First-principles data

crystal, symmetry, system, expt., functional, remark, result
RuCoGeSi, P21, "(100) surface, 9.2 Å film", -, LDA, -, density of states within about 0.2 eV of the Fermi level 0.537 states/eV per atom; largest spin moment on one atom 0.000 μB
L10 NiPt, -, -, -, GGA-PBE, doubtful: the cell and its end members may not have kept one structure, energy of mixing from Ni and Pt in the Fm-3m structure -97.63 meV/atom
cubic spinel ZnAl2S4, -, "neutral vacant zinc site (VZn), 28-atom cell, from the pure elements", -, LDA, doubtful, defect formation energy 3.9 eV
GeS(11-20) surface, #160, 3.8 Å film, GeS (Pnma): electron affinity 4.11 eV (photoemission ionisation energy minus band gap), HSE06@PBE, -, electron affinity 3.6 eV
Sr2Fe4P3Br3, Amm2, -, -, PET-OMat-S (machine-learned potential), -, bulk modulus 37 GPa
E-phase TiNiSi(1 0 0) surface, -, 6.2 Å film, -, GGA-PBE, -, mean distance to the nearest neighbour 2.358 Å; distance between the film's outermost nuclei 5.765 Å; shortest distance between two atoms 2.233 Å
LiNbO3-type LiTaO3, -, "neutral vacant tantalum site (VTa), 40-atom cell", -, GGA-PBEsol, -, net spin moment of the cell 4.999 μB; largest spin moment on one atom 0.822 μB
fluorite-type CoSi2, #225, -, -, GGA-PBE, -, density of states within about 0.2 eV of the Fermi level 0.339 states/eV per atom; mean Fermi velocity 7.548 10⁵ m/s
Cd(0 0 1) surface, #139, 13.1 Å film, Cd (phase not stated): mean surface energy 0.67 J/m² (573 K), r²SCAN, -, surface energy 0.9 J/m2
Nb2Se3(0 1 0) surface, #11, 6.9 Å film, -, PET-MAD-S 1.6 (machine-learned potential), -, surface energy 0.8 J/m2
TiTaC, P3m1, -, -, PET-OMat-S (machine-learned potential), -, volume 14 Å³/atom
WP2, #36, "neutral vacant phosphorus site (VP) (5-fold site), 36-atom cell", -, r²SCAN, -, density of states within about 0.4 eV of the Fermi level 0.301 states/eV per atom
B3PAs2, Imm2, "Ge substituting for As, 1 in 10", -, r²SCAN, -, calculated widest gap near the Fermi level 1.175 eV; calculated gap between filled and empty levels 0.000 eV
alpha-quartz GeO2, P3121, "(0001) surface, 5.6 Å film", -, GGA-PBEsol, -, ionization energy 8.0 eV
MgZnO2(11-20) surface, #166, 4.6 Å film, -, GGA-PBE, -, surface energy 1.8 J/m2
Li3TlTe2Se, #123, -, -, r²SCAN, doubtful: the cell and its end members may not have kept one structure, energy of mixing from Li3TlTe3 and Li3TlSe3 in the Pm-3m structure 19.49 meV/atom
WSeTe, P-3m1, "sheet, 2 layers", -, GGA-PBE, -, electron affinity 4.0 eV
Al2InGa9Se3S9, P31m, -, -, r2SCANh, doubtful: it includes the strain energy of another functional's geometry, energy of mixing from InGa3SeS3 and AlGa3SeS3 in the P3m1 structure -7.986 meV/atom
WTe2, -, "Br substituting for Te (site 1 of 2) in a sheet, 4.17% Br", -, GGA-PBEsol, -, work function 4.4 eV
RbBSe3(0 0 1) surface, #14, 8.9 Å film, -, r²SCAN, -, ionization energy 4.8 eV
MnFeCo3Ni3, #99, -, -, MACE-MPA-0 (machine-learned potential), -, bulk modulus 167 GPa
hexagonal Na3Bi, P63/mmc, -, "a = 5.45, c = 9.66 Å (Na3As type), density 3.7 g/cm³ (X-ray density)", r²SCAN, -, lattice constant a 6.969 Å; lattice constant c 5.601 Å; density 3.919 g/cm³; mean distance to the nearest neighbour 3.190 Å; shortest distance between two atoms 3.141 Å
Al4N3P, #156, "germanium incorporated on the phosphorus sublattice (GeP), 1 in 4", -, GGA-PBEsol, -, density of states within about 0.4 eV of the Fermi level 0.121 states/eV per atom
Ba2N, R-3m, -, -, AM05, -, density of states within about 0.2 eV of the Fermi level 0.576 states/eV per atom; mean Fermi velocity 3.076 10⁵ m/s